According to PET-OMat-S (machine-learned potential), TaNbCo4Mo2 (P-4m2, No. 115) (+0.5% biaxial strain in the (001) plane) has a cell volume per atom of 14 Å^3/atom.

According to SevenNet-0 (machine-learned potential), Cu2Cr3NbS8 (R-3m, No. 166) has a single-crystal elastic constant C44 of 29.41 GPa, a polycrystalline Poisson's ratio ν (Hill average) of 0.342, an aggregate compressional wave velocity VP of 5.641 km/s, a S-wave velocity of the polycrystalline material of 2.765 km/s and a Debye temperature ΘD from the average sound velocity of 354.8 K.

At the LAK level, W3MoO12 (Pmm2) (remark: doubtful: it includes the strain energy of another functional's geometry) shows an E_form of -2.3 eV atom⁻¹.

At the DFT (r2SCAN) level, YbScRh2Te2 (P-4m2, No. 115) (+1% biaxial strain in the (001) plane) shows a unit-cell edge length a of 4.542 Å, a length of lattice vector c of 6.342 Å, a theoretical density of 8.619 g/cc, a mean nearest-neighbor separation of 2.747 Å, a minimum first-shell distance around Rh of 2.698 Å and a distance from rhodium to the furthest atom in its first coordination sphere of 2.845 Å.

At the r2SCAN+SOC level, Sr4In2Zn6Sn3Ge5 (Fmm2, No. 42) (remark: doubtful) shows an electronic density of states near the Fermi level (within about 0.4 eV) of 0.175 states/eV per atom.

According to hybrid DFT (HSE06), CsSnSb (P63mc, No. 186) has a calculated bandgap of 0.5 eV.

According to hybrid DFT (HSE06), Y2Zr6SO (Fm-3m, No. 225) (remark: doubtful: it includes the strain energy of another functional's geometry) has an E_form of -0.9 eV atom⁻¹.

According to DFT (PBEsol), CdZn4Se4Te (R3m) (+2% biaxial strain in the (0001) plane) has an E(ε) − E(0) of 5.885 meV/atom and a mean in-plane stress σ∥ (positive = tensile) of 2.000 GPa.

At the hybrid DFT (HSE06) level, K4Cu2AsSb (Amm2) (-3% uniaxial strain along [100], other dimensions held) shows a calculated Eg^dir of 2.006 eV and an orientationally averaged effective hole mass (harmonic average) of 1.518 mₑ.

At the OFR2 level, ZrGe2 (zirconium digermanide) (I4/mmm, No. 139) shows a cell volume per atom of 18 Å^3/atom. When ZrGe2 (Cmcm) is measured, the volume is 17.78 Å³/atom (diffraction).

At the DFT (r2SCAN) level, Pb2Mg6Se7S (Cm, No. 8) shows a calculated Eg^dir of 2.261 eV.

According to hybrid DFT (HSE06), RaCrS2 (P4/nmm, No. 129) (+1.5% biaxial strain in the (001) plane) (remark: doubtful) has a calculated bandgap of 0.8 eV.

At the mBEEF level, MnCo4Al2Ga (Pmmm, No. 47) (remark: doubtful: it includes the strain energy of another functional's geometry) shows an E_form of -0.5 eV atom⁻¹.

According to DFT (PBEsol), ScAsO4 (scandium orthoarsenate) (P21/c, No. 14) has a S-wave velocity of the polycrystalline material of 4.799 km/s and a Debye temperature ΘD from the average sound velocity of 726.3 K.

At the SCAN level, A15 V3Au (Pm-3n) shows an electronic density of states near the Fermi level (within about 0.2 eV) of 1.535 states/eV per atom.

According to PBEsol+DMFT, HfZrTi2As2 (Cmmm, No. 65) has a max. long-lived d moment (PM state) of 0.193 Bohr magnetons, a largest instantaneous d-shell moment m_inst of 1.638 Bohr magnetons and a quasiparticle mass enhancement of 1.173.